DFT results

Q: What does r2SCAN give for WMo2VTe8 (Pmm2)?
A: The electronic DOS in a window of about ±0.4 eV centered on the Fermi energy is 0.322 states/eV per atom, the spin polarization around the Fermi energy is -16.70 % and the maximum local spin moment is 1.246 μ_B.

Task: estimate the r2SCAN result for a (001)-oriented surface of monoclinic MgZn2 (C2/c, #15) (9.6 Å film).
Answer: average nearest-neighbour interatomic distance 2.732 angstrom, film thickness (nucleus to nucleus) 7.608 angstrom and minimum atomic pair distance r_min 2.717 angstrom

Q: What does r2SCAN+rVV10 give for Co substituting for Al (site 3 of 3) in TiAl2 (Cmmm) (1 in 24)?
A: The electronic DOS in a window of about ±0.4 eV centered on the Fermi energy is 0.519 states/eV per atom.

Task: estimate the PBEsol result for substitutional Pb on the Mg site (PbMg) (13-fold site) in hexagonal Mg2Ga (P-62m, #189) (1 in 18).
Answer: ΔE_sub 0.49 eV

Q: What does HSE06+D3 give for Hf2S3Se (Pm)?
A: The volume per atom is 23.5 Å3/atom.

Q: What does r2SCAN give for a (110) surface slab of Mg2Sc2MnS6 (about 10 Å thick (on the ordered crystal's own axes), with O for the outermost S) (remark: doubtful: the result may have an error that comes from the set-up or the analysis)?
A: The maximum local spin moment is 4.211 μ_B.

Q: What does PBEsol give for substitutional Hf on the Fe site (HfFe) in B2 FeSi (1 in 16)?
A: The electronic DOS in a window of about ±0.4 eV centered on the Fermi energy is 0.562 states/eV per atom, the spin polarization around the Fermi energy is 8.43 %, the total magnetization of the cell is 1.684 μ_B and the maximum local spin moment is 0.184 μ_B.

Q: What does r2SCAN give for substitutional Zr on the In site (ZrIn) in Ni3Sn-type Ni3In (1 in 6)?
A: The ΔE_sub is -1.26 eV.

Task: estimate the r2SCAN result for the (100) surface of RbCaSb (P4/nmm) (13.3 Å film).
Answer: γ_surf 0.47 J/m2

Q: What does r2SCAN+rVV10 give for substitutional Si on the P site (SiP) (site 2 of 2) in tetragonal Ga4P3Sb (I-42m, #121) (1 in 12) (remark: doubtful)?
A: The total magnetization of the cell is 0.303 μ_B and the maximum local spin moment is 0.066 μ_B.

Q: What does PET-OMat-S+D3(BJ) (machine-learned potential) give for trigonal Hf4SnS3Se7 (P3m1, #156)?
A: The GH is 24.88 GPa, the Hill Young's modulus EH is 61.40 GPa, the elastic stiffness c11 is 123.7 GPa, the elastic stiffness c12 is 32.35 GPa, the elastic stiffness c13 is 10.34 GPa and the elastic stiffness c33 is 43.85 GPa.

Task: estimate the r2SCAN-L result for orthorhombic PtPd8Sn2 (Immm, #71) (remark: doubtful: it includes the strain energy of another functional's geometry).
Answer: formation enthalpy -0.31 eV/atom

Q: What does HLE17 give for Ti2TaZn6 (P6/mmm)?
A: The electronic DOS in a window of about ±0.4 eV centered on the Fermi energy is 0.833 states/eV per atom.

Task: estimate the rev-vdW-DF2 result for Ba substituting for Sr in SrBiAs (C2/c) (1 in 10) (remark: doubtful: it includes the strain energy of another functional's geometry).
Answer: ΔE_sub -0.14 eV

Q: What does r2SCAN give for monoclinic Ag2CdGeSTe3 (Cm, #8)?
A: The volume per atom is 29.6 Å3/atom.

Measurements on CdCl2 (R-3m) find a volume of 24.94 Å³/atom (diffraction).
Q: What does rev-vdW-DF2 give for rhombohedral CdCl2 (R-3m, #166)?
A: The volume per atom is 24.9 Å3/atom.

Task: estimate the r2SCAN result for a (110)-oriented surface of tetragonal TiPd (P4/mmm, #123) (3.9 Å film).
Answer: WF 3.93 eV

Q: What does MACE-MPA-0 (machine-learned potential) give for the (100) surface of ZrNb2VN4 (Imm2) (5.9 Å film)?
A: The γ_surf is 1.87 J/m2.

Task: estimate the r2SCAN result for orthorhombic YbNi2AsP (Fmm2, #42).
Answer: Debye temperature from elastic constants 360.9 K

Task: estimate the EAM (force field) result for rhombohedral CoAg2Al2 (R3m, #160).
Answer: min. optical phonon freq. at Γ (imag. as negative) 46.95 1/cm

Q: What does r2SCAN give for the neutral Sr vacancy (VSr) in rhombohedral SrHgO2 (R-3m, #166) (28-atom cell)?
A: The total magnetization of the cell is 2 μ_B and the maximum local spin moment is 0.175 μ_B.

Q: What does r2SCAN give for substitutional Cd on the Si site (CdSi) (site 2 of 4) in triclinic SiO2 (P1, #1) (1 in 8) (remark: doubtful)?
A: The ΔE_sub is 10.48 eV.

Task: estimate the EAM (force field) result for tetragonal MoPt3Cu2 (P4/mmm, #123) (remark: without LO-TO splitting).
Answer: highest phonon wavenumber at q = 0 (without LO–TO splitting) 224 1/cm

Q: What does r2SCAN+rVV10 give for a (001)-oriented surface of cubic NiSeS (P213, #198) (8.5 Å film)?
A: The WF is 4.93 eV.